Simulation summary

Task: estimate the r2SCAN+U+rVV10 result for Tl₃Ni₂MnCl₉ in Cmmm.
Answer: volume 23.0 Å^3/atom

Q: What does r²SCAN give for MgCoH₃ in R3̄c?
A: The volume is 7.2 Å^3/atom.

Q: What does r²SCAN give for Nb₃Mn₂FeB₄ in Pmmn?
A: The volume is 11.4 Å^3/atom.

Q: What does r²SCAN give for CeY₂Pt₃ in Cmcm?
A: The volume is 22.7 Å^3/atom.

Task: estimate the PBE+D3 result for MgVO₂ in C2/m.
Answer: volume 9.4 Å^3/atom

Task: estimate the r2SCAN+rVV10 result for Cs4Au2O in I-42m.
Answer: volume 37.9 Å^3/atom

Q: What does r2SCAN+U give for Mn₂FeOF₅ in Pca2₁?
A: The volume is 12.1 Å^3/atom.

Q: What does r²SCAN give for VPN₃ in C2/c?
A: The volume is 9.5 Å^3/atom.

Task: estimate the GGA-PBE result for Co₂Ga in P6₃/mmc.
Answer: volume 11.8 Å^3/atom

Task: estimate the r²SCAN result for ZnMn2O3 in I-4m2.
Answer: volume 12.4 Å^3/atom

Q: What does r2SCAN+rVV10 give for HgO2 in C2/m?
A: The volume is 14.2 Å^3/atom.
As measured, HgO2 (Pbca) has a volume of 14.62 Å³/atom (diffraction).

Task: estimate the r²SCAN result for MgIrZn₂ in Fm3̄m.
Answer: volume 14.4 Å^3/atom

Task: estimate the r²SCAN result for WNi₆Al in P4/mmm.
Answer: volume 11.3 Å^3/atom

Q: What does r²SCAN give for Rb₃BiF₆ in I4/m?
A: The volume is 21.8 Å^3/atom.

Task: estimate the r2SCAN+U result for SrLaCoO₄ in P4/nmm.
Answer: volume 14.2 Å^3/atom

Task: estimate the GGA-PBE result for LaMnGa in Amm2.
Answer: volume 22.7 Å^3/atom

Task: estimate the r²SCAN result for RbOH in Cmc21.
Answer: volume 15.7 Å^3/atom

Q: What does r2SCAN+rVV10 give for Ti₂SeS₃ in P3m1?
A: The volume is 20.0 Å^3/atom.

Q: What does r²SCAN give for lanthanum oxybromide (LaOBr) in P4/nmm?
A: The volume is 21.8 Å^3/atom.
Experiment gives it a volume of 21.07 Å³/atom (diffraction).

Task: estimate the r2SCAN+U result for Ni₄MnO₈ in P1.
Answer: volume 10.2 Å^3/atom

Q: What does r²SCAN give for CuInTe2 in I-42d?
A: The volume is 30.3 Å^3/atom.
When it is measured, the volume is 29.33 Å³/atom (diffraction).

Task: estimate the r²SCAN result for YbZnPb in P63mc.
Answer: volume 24.1 Å^3/atom

Q: What does GGA-PBE give for ZnSO2 in I-42d?
A: The volume is 15.6 Å^3/atom.

Q: What does r2SCAN+U give for Cs₃CrO₄ in Pnma?
A: The volume is 22.5 Å^3/atom.

Q: What does HSEsol give for BaSr₄O₅ in R3̄m?
A: The volume is 17.3 Å^3/atom.

Q: What does r²SCAN give for BaSrThO₄ in Cmc2₁?
A: The volume is 18.2 Å^3/atom.

Task: estimate the r²SCAN result for NaCdSbS₄ in I4̄.
Answer: volume 26.8 Å^3/atom

Q: What does GGA-PBE give for strontium yttrium tantalate (Sr₂YTaO₆) in I4/m?
A: The volume is 14.4 Å^3/atom.
As measured, Sr2YTaO6 (P21/c) has a volume of 14.04 Å³/atom (293 K, diffraction).

Q: What does GGA-PBE give for Sr₃CrO₅ in I4/mcm?
A: The volume is 15.2 Å^3/atom.

Task: estimate the r²SCAN result for CuCoO(AsO₄) in C2/c.
Answer: volume 10.5 Å^3/atom

Task: estimate the r2SCAN+U result for InTaF₆ in R3̄.
Answer: volume 16.3 Å^3/atom

Task: estimate the r²SCAN result for hexalithium uranate (Li₆UO₆) in R3̄m.
Answer: volume 11.4 Å^3/atom
In the lab, it shows a volume of 11.35 Å³/atom (diffraction).